Computed values

Within PBE, CsAlS2 [C2/c] is found to have a volume per atom of 32.6 A^3/atom.
Within r2SCAN+U, Cd2Ni3F15 [R3] is found to have a volume per atom of 12.2 A^3/atom.
Within r2SCAN, TiVZnGa [F$\bar{4}$3m] is found to have a volume per atom of 14.8 A^3/atom.
CoU6O14 [R3] was studied in r2SCAN+U, where its volume per atom equals 12.9 A^3/atom.
Within HSE06+D3, NiS2 [Pnnm] is found to have a volume per atom of 15.4 A^3/atom. Experimentally, NiS2 (Pa-3) has a volume of 15.32 Å³/atom (295 K, diffraction).
Within r2SCAN+U, Cr$_{3}$Ge$_{5}$O$_{16}$ [Imm2] is found to have a volume per atom of 9.4 A^3/atom.
Within r2SCAN+rVV10, Cu$_{2}$S [P4/nmm] is found to have a volume per atom of 17.1 A^3/atom. Experiment gives Cu2S (P43212) a volume of 15.02 Å³/atom (diffraction).
Within r2SCAN+rVV10, AgCu$_{3}$I$_{4}$ [P$\bar{4}$3m] is found to have a volume per atom of 26.6 A^3/atom.
Y2SbAs [P63/mmc] was studied in r2SCAN+rVV10, where its volume per atom equals 27.2 A^3/atom.
Within r2SCAN+rVV10, ordered CuTe$_{0.5}$Se$_{1.5}$ [P6$_{3}$cm] is found to have a volume per atom of 24.3 A^3/atom.
Within HSE06, normal spinel Mg$_{2}$TiO$_{4}$ [Fd$\bar{3}$m] is found to have a volume per atom of 10.5 A^3/atom.
Th$_{2}$(CN$_{2}$)N$_{2}$ [P$\bar{1}$] was studied in r2SCAN+rVV10, where its volume per atom equals 15.2 A^3/atom.
Within r2SCAN, Sr$_{5}$CdSn$_{3}$ [P6$_{3}$/mcm] is found to have a volume per atom of 35.0 A^3/atom.
TmRhTe [F$\bar{4}$3m] was studied in PBE, where its volume per atom equals 22.6 A^3/atom.
Within r2SCAN, Re$_{4}$CoOs$_{3}$ [Amm2] is found to have a volume per atom of 13.9 A^3/atom.
pyrite-type RuS$_{2}$ [Pa$\bar{3}$] was studied in PBE, where its volume per atom equals 15.0 A^3/atom. In experiments on it, the volume is 14.72 Å³/atom (diffraction).
Within r2SCAN, Li$_{2}$Sr$_{3}$FeN$_{3}$ [Pmmm] is found to have a volume per atom of 18.1 A^3/atom.
Within PBE, Ca4GdO(BO3)3 [Cm] is found to have a volume per atom of 12.8 A^3/atom. Experiment gives it a volume of 12.49 Å³/atom (diffraction).
TiOs3 [Pm-3m] was studied in PBE, where its volume per atom equals 14.6 A^3/atom.
Within r2SCAN, MnIn$_{3}$P$_{4}$ [I$\bar{4}$2m] is found to have a volume per atom of 24.4 A^3/atom.
Within HSE06, BiCoF$_{6}$ [P$\bar{1}$] is found to have a volume per atom of 16.8 A^3/atom.
A15 Nb$_{3}$Sb was studied in r2SCAN, where its volume per atom equals 18.4 A^3/atom. Experimentally, Nb3Sb (Pm-3n) has a volume of 18.24 Å³/atom (diffraction).
EuBrF [P4/nmm] was studied in BEEF-vdW, where its volume per atom equals 23.3 A^3/atom.
Li$_{3}$GaO$_{3}$ [Pm$\bar{3}$m] was studied in r2SCAN+rVV10, where its volume per atom equals 9.0 A^3/atom.